Simulation summary

Crystal  Space group  Case  Theory  Remark  Result  experimental value
cubic GaMn2Ta  Fm-3m  -  WC  -  average DOS within approximately ±0.2 eV of the Fermi level 0.900 states/eV per atom; mean Fermi speed 1.845 10⁵ m/s; spin polarisation near the Fermi level -92.94 %; largest single-site spin moment (m_max) 1.210 μ_B  -
tau-MnAl  P4/mmm  -  PBEsol  -  average DOS within approximately ±0.2 eV of the Fermi level 0.541 states/eV per atom; mean Fermi speed 4.608 10⁵ m/s; spin polarisation near the Fermi level -38.46 %; VRH shear modulus G 88.87 GPa; E_VRH 221.6 GPa; C11 309.1 GPa  -
MgPb3S2Se2  R3m  -  PBEsol  -  calculated band gap E_g 0.18 eV  -
TiPt2SSe5  P3m1  -  HSE06  doubtful  calculated band gap E_g 0.31 eV  -
orthorhombic CCr4Cu2N  Pmm2  uniaxially strained by -0.75% along [001]  PET-OMat-S (machine-learned potential)  -  cell volume per atom 10.7 Å3/atom  -
ZrS  P4/nmm  +2% uniaxial strain along [100]  r2SCAN  -  unit-cell parameter c 5.551 Å; density 5.665 g cm⁻³; ⟨d_NN⟩ 2.628 Å; distance from zirconium to the closest atom in its first coordination shell 2.628 Å; longest center-to-vertex distance in the Zr coordination polyhedron 2.865 Å; mean ε_trans -0.794 %  unstrained ZrS (tetragonal, P4/nmm): a = 3.55, c = 6.31 Å
hexagonal As2CuLaNaNi  P-6m2  +0.8% biaxial strain parallel to (0001)  PBEsol+DMFT  -  calculated band gap E_g 0.00 eV  -
tetragonal CsO4Rb2Rh  I-4m2  uniaxially strained by -3% along [001]  WC  -  calculated band gap E_g 0.00 eV  -
Pt5Al3  Cmmm  -  EAM (force field)  doubtful: it relaxed to a cell whose proportions differ from the given one's by over 8%  VRH shear modulus G 56.56 GPa; E_VRH 156.1 GPa; VRH Poisson's ratio 0.380; longitudinal sound velocity v_l (polycrystalline) 4.471 km s⁻¹; transverse elastic wave velocity in the polycrystal 1.970 km s⁻¹; Debye temperature (elastic) 268.2 K  -
Cd6BeS3Te4  R3m  at 4 GPa  PBEsol  -  cell volume per atom 26.4 Å3/atom  -
orthorhombic La2O4Pb  Cmcm  -  HSE06  -  cell volume per atom 17.9 Å3/atom  -
trigonal Ba6MnNi  P-31c  -  r2SCAN  not the ground state  magnetic moment 0.36 μB/atom  -
orthorhombic silver(III) oxide  Fdd2  -  PET-OMat-S+D3(BJ) (machine-learned potential)  -  cell volume per atom 12.5 Å3/atom  volume 12.36 Å³/atom (diffraction)
trigonal C2GeSi  P3m1  pressure: 8 GPa  PBEsol  -  hole effective mass (harmonic mean over directions) 0.589 m_e  -
orthorhombic HgSb4Sn2Zn  Aem2  -  PBEsol  -  cell volume per atom 32.8 Å3/atom  -
tetragonal HgPb4Te5  I4/mmm  -  r2SCAN  -  length of lattice vector a 4.584 Å; unit-cell parameter c 32.10 Å; density 8.211 g cm⁻³; ⟨d_NN⟩ 3.157 Å; distance from lead to the closest atom in its first coordination shell 3.141 Å; longest center-to-vertex distance in the Pb coordination polyhedron 3.316 Å  -
orthorhombic CoNiSc6  Pmmm  uniaxially strained by +2.4% along [010]  BEEF-vdW  -  magnetic moment 0.01 μB/atom  -
cubic Au4PdU  F-43m  -  mBEEF  -  average DOS within approximately ±0.2 eV of the Fermi level 2.890 states/eV per atom  -
hexagonal Co7Ti  P-6m2  (0001) plane strained biaxially by +1.5%, remaining dimensions unchanged  MEAM (force field)  -  elastic strain energy 6.960 meV per atom; average in-plane normal stress (+ tensile, − compressive) 6.274 GPa  -
monoclinic MnNi2  P21/m  uniaxially strained by -3% along [100]  r2SCAN  -  elastic strain energy 6.071 meV per atom; axial stress under uniaxial loading (tensile positive) -6.305 GPa  -
hexagonal GeMnSc  P-62m  -  PBEsol  -  bulk modulus B_0 122 GPa  -
orthorhombic BaCr2O5  Pmmn  uniaxial [001] strain of +4.5%, laterally clamped  HISS  -  calculated E_g (direct) 3.889 eV  -
cubic Cu4InZn  F-43m  -  PET-OMat-S (machine-learned potential)  -  VRH shear modulus G 37.13 GPa; E_VRH 99.45 GPa; C11 142.6 GPa; C12 83.36 GPa; C44 43.21 GPa; VRH Poisson's ratio 0.339  -
monoclinic Li3RbS2  C2/m  +1.5% biaxial strain parallel to (100)  PET-MAD-S 1.6 (machine-learned potential)  -  elastic strain energy 1.329 meV per atom; average in-plane normal stress (+ tensile, − compressive) 0.675 GPa  -
orthorhombic Ge3Ni2PtSi3  Amm2  pressure: 12 GPa  r2SCAN  -  longest center-to-vertex distance in the Ni coordination polyhedron 2.743 Å; volume change -9.146 %  -
cubic Fe5Hf  F-43m  -1% biaxial strain parallel to (001)  PBEsol  -  magnetic moment 1.64 μB/atom  -
orthorhombic sodium iron trifluoride  Cmcm  -  LDA  -  cell volume per atom 10.7 Å3/atom  volume 11.95 Å³/atom (300 K, diffraction)
rhombohedral La2MgO6Pb  R-3  -  mBJ  -  calculated band gap E_g 3.89 eV  -
monoclinic Cu3Ir  C2/m  lattice parameters set to IrNi3 values  PBEsol  -  average DOS within approximately ±0.2 eV of the Fermi level 0.628 states/eV per atom; mean Fermi speed 4.156 10⁵ m/s  -
orthorhombic dicalcium ruthenate  Cmce  pressure: 16 GPa  r2SCAN  -  average DOS within approximately ±0.4 eV of the Fermi level 0.207 states/eV per atom; spin polarisation near the Fermi level -49.63 %; largest single-site spin moment (m_max) 1.422 μ_B  Ca2RuO4 (S-Pbca (insulating)) at ambient pressure: ordered moment 1.3 μB (for Ru, neutron powder diffraction)
trigonal InLa2Pd6  P-3m1  -  PBEsol  without LO-TO splitting  highest optical phonon frequency at Γ 235 1/cm  -
tetragonal Cu2WZn  P4/mmm  -  PBEsol  -  C33 215.1 GPa; C44 127.5 GPa; VRH Poisson's ratio 0.318; longitudinal sound velocity v_l (polycrystalline) 4.900 km s⁻¹; transverse elastic wave velocity in the polycrystal 2.534 km s⁻¹; Debye temperature (elastic) 360.4 K  -